How well do first-principles methods describe C2H8NO3P (P212121)?

Volume: calculated: r2SCAN+rVV10 8.44 Å³/atom | expt.: 8.75 Å³/atom (150 K, diffraction)